Experimentally, NiO (Fm-3m) has a volume of 9.08 Å³/atom (diffraction). At the PBE+U level, NiO (R-3m) shows an average volume per atom of 9.6 Å^3/atom.
According to PBE, a freestanding sheet of WMoSe4 has an enthalpy of formation of -0.53 eV/atom.
At the PBEsol level, α-WO3 (P4/nmm) (+2.25% [001] uniaxial strain, lateral dimensions fixed) shows an E(ε) − E(0) of 3.892 meV atom⁻¹ and a uniaxial stress (+ tensile, − compressive) of 4.046 GPa.
As measured, unstrained CsPbF3 (Pm-3m) has a density of 6 g/cm³. At the PBE level, cubic perovskite CsPbF3 (ε_biax = -2% in the (001) plane) shows a theoretical density of 5.792 g/cm³, an average nearest-neighbor distance of 2.612 angstrom, a min. F–1NN distance of 2.399 angstrom, a longest F bond length in the first coordination shell of 2.473 angstrom and an out-of-plane strain ε_⊥ for the (001) orientation of 1.040 %.
At the PET-OMAD-S+D3(BJ) (machine-learned potential) level, ε-InSe (P-6m2) (+2% biaxial strain in the (0001) plane) shows an E(ε) − E(0) of 5.553 meV atom⁻¹ and a half-trace of the in-plane stress tensor (compression negative) of 1.524 GPa.
Experimentally, unstrained Se (trigonal, P3121) has a hole mass of 1.4 m_e (density-of-states). According to r²SCAN+D3(BJ), trigonal Se (+1% uniaxial strain parallel to [11-20]) (remark: doubtful) has a direction-averaged hole mass m_h (harmonic mean) of 0.388 m_0.
At the PBE level, Tl3VSe4 (I-43m) shows a static relative permittivity of 23.7.
At the HSE06@PBE level, MoSeS (P-6m2) shows a calculated smallest direct gap of 1.961 eV.
At the PBE level, ZrZn2Al (P4/mmm) (constrained to the ZrZn2Ga lattice) shows a calculated band gap of 0.00 eV.
At the PBE level, ZnSnO3 (R32) (ε_biax = +1.2% in the (0001) plane) shows an out-of-plane strain ε_⊥ for the (0001) orientation of -0.962 %.
At the PET-MAD-S 1.6 (machine-learned potential) level, HfNb3Si4 (Pm) shows an enthalpy of formation of -0.72 eV/atom.
In the lab, Ca2NI (R-3m) shows a = 3.809, c = 21.795 Å. At the PBEsol level, Ca2NI (R-3m) shows an a-axis lattice constant of 3.757 angstrom, a lattice parameter c of 21.61 angstrom, a theoretical density of 4.169 g/cm³, an average nearest-neighbor distance of 2.666 angstrom, a min. Ca–1NN distance of 2.474 angstrom and a longest Ca bond length in the first coordination shell of 2.474 angstrom.